compound	symmetry	observed	theory	volume [Å³ per atom]
tin(II) sulfide	Pnma	volume 24.31 Å³/atom (diffraction)	HSE06+D3	23.1